CaGe2O5 (Pbam) was studied in r2SCAN+D3(BJ), where its theoretical widest gap near the Fermi level equals 3.875 eV and its theoretical gap between filled and empty levels equals 3.875 eV.
Experiment gives In3PAs2 (alloy, F-43m) a band gap of 0.7 eV (0 K, transmission edge and photoluminescence). Within r2SCAN, In3PAs2 (P21) is found to have a theoretical widest gap near the Fermi level of 0.420 eV and a theoretical gap between filled and empty levels of 0.420 eV.
Li2Mg2BiAs (P-4m2) was studied in RS-DDH, where its theoretical widest gap near the Fermi level equals 1.008 eV and its theoretical gap between filled and empty levels equals 1.008 eV.
Within r2SCAN, a neutral Cd antisite on the Zn site in MgCd2ZnO4 (C2/m) (periodic cell with 32 atoms) is found to have a theoretical widest gap near the Fermi level of 1.117 eV and a theoretical gap between filled and empty levels of 1.117 eV.
A S-for-As substitution in Sr2CaNAs (Imma) (substitution level 1/6) was studied in HSE06, where its theoretical widest gap near the Fermi level equals 0.994 eV and its theoretical gap between filled and empty levels equals 0.000 eV.
A Se-for-Cl substitution (1-fold site) in PtTeCl2 (P2_1/m) (substitution level 1/16) was studied in HSE06, where its theoretical widest gap near the Fermi level equals 1.279 eV, its theoretical gap between filled and empty levels equals 0.000 eV, its net spin moment of the cell equals 1 μB and its largest spin moment on one atom equals 0.414 μB.
Within HSE06, a Ta-for-Sn substitution in a sheet of SnTeS4 (substitution level 1/12) (remark: doubtful) is found to have a theoretical widest gap near the Fermi level of 0.706 eV.
A F-for-B substitution (4-fold site) in MgB4 (Pnma) (substitution level 1/32) was studied in HSE06, where its theoretical widest gap near the Fermi level equals 0.710 eV and its theoretical gap between filled and empty levels equals 0.710 eV.
Within PBEsol, a neutral Zn antisite on the Sc site in Sc4CdZnO8 (F-43m) (periodic cell with 28 atoms) is found to have a theoretical widest gap near the Fermi level of 2.726 eV and a theoretical gap between filled and empty levels of 0.000 eV.
In experiments on undoped PbSe (cubic, Fm-3m), the band gap is 0.27 eV (300 K). A neutral Se-on-Pb antisite in PbSe (P-3m1) (36-atom cell) was studied in HSE06 (remark: doubtful: the cell's symmetry or starting geometry may have kept it from a lower structure), where its theoretical widest gap near the Fermi level equals 0.513 eV and its theoretical gap between filled and empty levels equals 0.000 eV.
Experimentally, undoped InSe (P-6m2) has a band gap of 1.31 eV (4 K, near-band-edge photoluminescence peak). Within DD-r2SCANH, Y substituting for In (site 2 of 2) in ε-InSe (P-6m2) (1 in 16) is found to have a theoretical widest gap near the Fermi level of 1.612 eV and a theoretical gap between filled and empty levels of 1.612 eV.
Ga3PSb2 (Pmm2) was studied in r2SCAN, where its theoretical widest gap near the Fermi level equals 0.278 eV and its theoretical gap between filled and empty levels equals 0.278 eV.